{"formula": "monoclinic F6OSiTi", "sg": "P2_1", "xc": "r2SCAN+rVV10", "V/N [A^3/atom]": 13.2}
{"formula": "monoclinic Fe2PdS4", "sg": "C2/c", "xc": "r2SCAN+rVV10", "net spin moment [μB/atom]": 0.00}
{"formula": "rhombohedral Os3Ti3V2 (10-11)", "sg": "R-3m", "xc": "r²SCAN", "specific surface energy [J m-2]": 2.90}
{"formula": "tetragonal AcFe2Ge2", "sg": "I4/mmm", "xc": "GGA-PBEsol", "net spin moment [μB/atom]": 0.00}
{"formula": "cubic Be32Co5Fe10Sc", "sg": "F-43m", "case": "double counting: fixed, bands: r2scan, kelvin: 600", "xc": "r2SCAN+DMFT at 600 K with a fixed double counting, paramagnetic", "calculated paramagnetic-phase band gap from dynamical mean-field theory [eV]": 0.0, "DMFT long-time local moment along one axis in the paramagnetic state, maximum over sites [Bohr magnetons]": 0.88, "largest DMFT instantaneous on-site magnetic moment (z component) [Bohr magnetons]": 1.88}
{"formula": "cubic AgHg3Li5Sb4", "sg": "P-43m", "xc": "r2SCAN+rVV10", "V/N [A^3/atom]": 21.8}
{"formula": "D019 Co3Ti (11-20)", "sg": "P6_3/mmc", "xc": "r²SCAN", "vacuum work function [eV]": 4.34}
{"formula": "Ti2Cr2AlC3", "sg": "P63/mmc", "xc": "r²SCAN", "highest magnetic moment on any atom [Bohr magnetons]": 1.75, "volume magnetization μ_0M [T]": 0.00, "abs(P(E_F)) [%]": 0.00, "energy change from FM to the most stable non-FM ordering [meV per magnetic atom]": -20}
{"formula": "rhombohedral B2HfO6Sr", "sg": "R3", "xc": "PBE0", "enthalpy of formation [eV/atom]": -3.09}
{"formula": "cubic GeMn2Ti", "sg": "Fm-3m", "xc": "r²SCAN", "modulus of rigidity (G) [GPa]": 53, "modulus of elasticity [GPa]": 134}
{"formula": "GaHf2O4", "sg": "P-1", "xc": "r²SCAN", "enthalpy of formation [eV/atom]": -3.16}
{"formula": "tetragonal B2H7Li (114)", "sg": "P4_122", "xc": "r²SCAN", "remark": "perhaps lowered by a distortion", "specific surface energy [J m-2]": 0.09}
{"formula": "triclinic CuFFeH2O3", "sg": "P-1", "xc": "r2SCAN+U+rVV10", "highest magnetic moment on any atom [Bohr magnetons]": 3.94, "volume magnetization μ_0M [T]": 0.00, "energy change from FM to the most stable non-FM ordering [meV per magnetic atom]": -48}
{"formula": "tetragonal Co2Nb", "sg": "I4/mmm", "xc": "r2SCAN+rVV10", "enthalpy of formation [eV/atom]": -0.04, "observed": "Co2Nb (Fd-3m): formation enthalpy -13.7 kcal/mol (298 K)"}
{"formula": "orthorhombic AsB3P2 (100)", "sg": "Imm2", "xc": "r2SCAN+rVV10", "VBM depth below vacuum [eV]": 5.66}
{"formula": "triclinic AuBiEuO6Y", "sg": "P1", "xc": "r²SCAN", "V/N [A^3/atom]": 14.4}
{"formula": "MnSe", "sg": "P63mc", "xc": "r²SCAN", "highest magnetic moment on any atom [Bohr magnetons]": 4.26, "volume magnetization μ_0M [T]": 0.00, "energy change from FM to the most stable non-FM ordering [meV per magnetic atom]": -123}
{"formula": "tetragonal CaMg3Nb5", "sg": "P4mm", "xc": "r²SCAN", "calculated E_g [eV]": 0.00}
{"formula": "orthorhombic Ag2NbS4Ti", "sg": "Pmmn", "xc": "r2SCAN+rVV10", "net spin moment [μB/atom]": 0.00}
{"formula": "Mn9CoGe4", "sg": "I222", "xc": "r²SCAN", "net spin moment [μB/atom]": 0.11}
{"formula": "tetragonal NNiTi5", "sg": "P4/mmm", "xc": "r²SCAN", "V/N [A^3/atom]": 13.9}
{"formula": "wurtzite AgBr", "sg": "P63mc", "xc": "HSE", "calculated E_g (direct) [eV]": 2.45, "observed": "AgBr (phase not stated): smallest direct gap 4.44 eV (4.2 K, exciton peak plus binding energy, optical absorption)"}
{"formula": "monoclinic Bi2O5Ru", "sg": "P2_1/c", "xc": "r2SCAN+rVV10", "enthalpy of formation [eV/atom]": -1.25}
{"formula": "α-AgO3V", "sg": "C2/c", "xc": "HSE", "calculated E_g [eV]": 3.17}
{"formula": "SnIrS4", "sg": "Pnma", "xc": "r2SCAN+rVV10", "net spin moment [μB/atom]": 0.00}
{"formula": "trigonal AuGaO5Pd2", "sg": "P-3m1", "xc": "r²SCAN", "enthalpy of formation [eV/atom]": -0.80}
{"formula": "Co2BPSe6", "sg": "P-1", "xc": "r2SCAN+rVV10", "enthalpy of formation [eV/atom]": -0.33}
{"formula": "K3NaAg4(NO3)4F4", "sg": "P1", "xc": "HSE", "calculated E_g [eV]": 4.01}
{"formula": "monoclinic O5V2", "sg": "C2/c", "xc": "HSE", "calculated E_g [eV]": 2.98, "observed": "O5V2 (Pmmn): band gap 2.34 eV"}
{"formula": "D1a Ni4W", "xc": "the RPA on the volume (on r2SCAN's orbitals)", "RPA equilibrium volume [A^3/atom]": 11.62, "observed": "volume 11.67 Å³/atom (diffraction)"}
{"formula": "tetragonal CoGe4Mn (102)", "sg": "I4/m", "xc": "r²SCAN", "specific surface energy [J m-2]": 0.80}
{"formula": "triclinic FeS4Y2", "sg": "P-1", "xc": "r2SCAN+rVV10", "enthalpy of formation [eV/atom]": -1.84}